First-principles data

LDA predicts that Sn₅Ge₂C₃ (space group R3m, No. 160) has a volume per atom of 20.4 Å3/atom.
r²SCAN predicts that Hf₂Ir₂CoNiAl₂ (space group P4̄m2, No. 115) (+2% uniaxial strain along [100]) has a volume per atom of 14.9 Å3/atom.
HSE predicts that Zr₂Co₃Ni (space group R3̄m, No. 166) (+1.5% biaxial strain in the (10-10) plane) has a volume per atom of 13.5 Å3/atom.
PET-OMat-S (machine-learned potential) predicts that A15 Ta3Au (space group Pm-3n) (-2% biaxial strain in the (111) plane) has a volume per atom of 17.8 Å3/atom. Experiment gives unstrained Ta3Au (Pm-3n) a volume of 17.78 Å³/atom (diffraction).
GGA-PBEsol gives Nb₆Pt₇ (space group R3̄m, No. 166) a volume per atom of 16.4 Å3/atom.
GGA-PBEsol gives ordered CoSi₀.₅Ge₀.₅ (space group Cm, No. 8) (-1.6% uniaxial strain along [001]) a volume per atom of 12.1 Å3/atom.
r²SCAN gives Pb₅Sn₂Se₇ (space group Immm, No. 71) a volume per atom of 28.9 Å3/atom.
LDA predicts that In₂Bi₃Sb (space group P6̄m2, No. 187) (remark: doubtful: the k-mesh, or the interpolation on it, may be too coarse) has a volume per atom of 28.6 Å3/atom.
HSE gives HgZn₄S₃Se₂ (space group Imm2, No. 44) a volume per atom of 22.3 Å3/atom.
HSEsol predicts that La₃Mg₄Sc (space group P4/mmm, No. 123) has a volume per atom of 28.6 Å3/atom.
rVV10 predicts that RuPtAgAl (space group F4̄3m, No. 216) has a volume per atom of 15.8 Å3/atom.
PET-MAD-S 1.6 (machine-learned potential) predicts that kesterite Cu2CdSnSe4 (space group I-4) has a volume per atom of 24.6 Å3/atom. In experiments on Cu2CdSnSe4 (I-42m), the volume is 24.26 Å³/atom (diffraction).
rev-vdW-DF2 predicts that SnMoTe₄ (space group Cm, No. 8) has a volume per atom of 28.6 Å3/atom.
r²SCAN gives Bi₂O₅ (space group C2/c, No. 15) a volume per atom of 13.5 Å3/atom.
GGA-PBEsol gives Ni₆ZnSn (space group P6̄m2, No. 187) a volume per atom of 11.7 Å3/atom.
r²SCAN predicts that PbSnCdTe₃ (space group Imm2, No. 44) has a volume per atom of 31.8 Å3/atom.